{"compound": "monoclinic Cs2H2Te", "space_group": "C2/c, monoclinic", "method": "HSE06", "mean electron effective mass [m_e]": 0.57}
{"compound": "trigonal Pb3Hg2Zn3S8", "space_group": "P3m1, trigonal", "method": "HSE06", "calculated band gap [eV]": 1.2}
{"compound": "hexagonal RbHgNO3Cl2", "space_group": "P63/mmc, hexagonal", "system": "cell parameters taken from CsHgNO3Cl2", "method": "optB88-vdW", "calculated band gap [eV]": 3.0}
{"compound": "hexagonal HfAl2Ga6", "space_group": "P6/mmm, hexagonal", "method": "r2SCAN", "formation energy [eV/atom]": 0.0}
{"compound": "trigonal Eu2H3Cl", "space_group": "P-3m1, trigonal", "method": "PBEsol+SOC", "net magnetic moment [μB/atom]": 2.3}
{"compound": "Ga2PAs", "space_group": "P-3m1", "method": "PBEsol", "density of states within about 0.4 eV of the Fermi level [states/eV per atom]": 0.386}
{"compound": "C4H6S2", "space_group": "P21/c", "method": "PBEsol+D3(BJ)", "calculated band gap [eV]": 1.7}
{"compound": "orthorhombic Ru4Al5Ge", "space_group": "Cmmm, orthorhombic", "method": "LAK", "density of states within about 0.2 eV of the Fermi level [states/eV per atom]": 0.185}
{"compound": "CrVO4-type AlPO4", "method": "SevenNet-l3i5+D3(BJ) (machine-learned potential)", "formation energy [eV/atom]": -2.6, "experiment": "AlPO4 (phase not stated): formation enthalpy = -1733 kJ/mol (298 K)"}
{"compound": "trigonal Ga5B3N7P", "space_group": "P3m1, trigonal", "method": "rev-vdW-DF2", "density of states within about 0.4 eV of the Fermi level [states/eV per atom]": 0.110}
{"compound": "orthorhombic HfZr2Rh3", "space_group": "Immm, orthorhombic", "system": "-1.5% (001) biaxial strain, out-of-plane dimension fixed", "method": "PBEsol", "density of states within about 0.2 eV of the Fermi level [states/eV per atom]": 0.424, "energy relative to the unstrained cell [meV/atom]": 11.39, "mean in-plane stress, positive in tension [GPa]": -6.955}
{"compound": "C6H8Cl2N2Ni", "space_group": "P2/c", "method": "SevenNet-l3i5 (machine-learned potential)", "remark": "doubtful: it includes the strain energy of another functional's geometry", "formation energy [eV/atom]": -0.2}
{"compound": "trigonal ordered Mo0.5W0.5S1.75Te0.25", "space_group": "P3m1, trigonal", "method": "GFN1-xTB (tight binding)", "remark": "doubtful: it relaxed to a cell whose proportions differ from the given one's by over 8%", "bulk modulus [GPa]": 63}
{"compound": "Cr2Co3", "space_group": "I4/mmm", "method": "r2SCAN", "calculated band gap [eV]": 0.0}
{"compound": "wolframite-type MgWO4", "space_group": "P2/c", "method": "mBJ", "hole mass (harmonic mean over directions) [m_e]": 3.056}
{"compound": "rhombohedral Mg4PdCu2", "space_group": "R-3m, rhombohedral", "method": "r2SCAN", "bulk modulus [GPa]": 66}
{"compound": "Al3Ga2N5", "space_group": "I-4m2", "method": "r2SCAN", "volume [Å³/atom]": 11}
{"compound": "HfAlGe", "space_group": "Cmcm", "system": "+1.5% biaxial strain in the (001) plane", "method": "r2SCAN", "lattice constant a [Å]": 3.900, "lattice constant b [Å]": 14.66, "lattice constant c [Å]": 3.772, "density [g/cm³]": 8.566, "mean distance to the nearest neighbour [Å]": 2.726, "shortest distance from Hf to its first shell of neighbours [Å]": 2.732}
{"compound": "tetragonal Al4P3Bi", "space_group": "I-42m, tetragonal", "method": "SOGGA11", "volume [Å³/atom]": 23}
{"compound": "La4Ti3O12", "space_group": "R-3", "system": "at 12 GPa", "method": "SOGGA11", "calculated smallest direct gap [eV]": 3.132, "experiment": "La4Ti3O12 (R-3) at ambient pressure: band gap = 3.95 eV (powder, diffuse reflectance onset)"}
{"compound": "monoclinic C8H10N2", "space_group": "P21/c, monoclinic", "method": "rVV10", "calculated band gap [eV]": 5.9}
{"compound": "trigonal LaTiNbO6", "space_group": "P-31c, trigonal", "method": "WC", "remark": "doubtful", "hole mass (harmonic mean over directions) [m_e]": 0.935}
{"compound": "rhombohedral COS", "space_group": "R3m, rhombohedral", "system": "at p = 0.5 GPa", "method": "PET-OMat-S+D3(BJ) (machine-learned potential)", "lowest optical phonon at the zone centre (negative if imaginary) [cm⁻¹]": 124.0}
{"compound": "trigonal Al3VC2P2", "space_group": "P-3m1, trigonal", "method": "r2SCAN", "density of states within about 0.4 eV of the Fermi level [states/eV per atom]": 0.326}
{"compound": "orthorhombic ZnSiSbAs", "space_group": "I212121, orthorhombic", "method": "r2SCAN", "shear modulus (Hill average) [GPa]": 40.79, "Young's modulus (Hill average) [GPa]": 101.3, "Poisson's ratio (Hill average)": 0.242, "longitudinal speed of sound in a polycrystal [km/s]": 4.918, "transverse speed of sound in a polycrystal [km/s]": 2.868}
{"compound": "cubic NbPt3", "space_group": "Pm-3m, cubic", "method": "PET-OMat-S (machine-learned potential)", "formation energy [eV/atom]": -0.5}
{"compound": "tetragonal CdSc2O4", "space_group": "P-42m, tetragonal", "method": "r2SCAN", "mean electron effective mass [m_e]": 0.48}
{"compound": "Na2CO3", "space_group": "P63/mmc", "system": "-0.5% biaxial strain in the (0001) plane", "method": "evGW@r2SCAN", "calculated smallest direct gap [eV]": 7.233}
{"compound": "tetragonal GeS2", "space_group": "I-42d, tetragonal", "system": "+2% (100) biaxial strain, out-of-plane dimension fixed", "method": "HSE06", "mean distance to the nearest neighbour [Å]": 2.232, "shortest distance from Ge to its first shell of neighbours [Å]": 2.231, "longest distance from Ge to its first shell of neighbours [Å]": 2.235}
{"compound": "PdPbF6", "space_group": "R-3m", "method": "r2SCAN", "volume [Å³/atom]": 13}
{"compound": "rhombohedral Al3NO7", "space_group": "R3m, rhombohedral", "method": "PBEsol", "elastic constant C33 [GPa]": 229.4, "elastic constant C44 [GPa]": 61.30, "Poisson's ratio (Hill average)": 0.289, "longitudinal speed of sound in a polycrystal [km/s]": 8.394, "transverse speed of sound in a polycrystal [km/s]": 4.570, "elastic Debye temperature [K]": 696.9}
{"compound": "monoclinic TiNbPd4", "space_group": "C2/m, monoclinic", "method": "AM05", "remark": "doubtful: it includes the strain energy of another functional's geometry", "formation energy [eV/atom]": -0.5}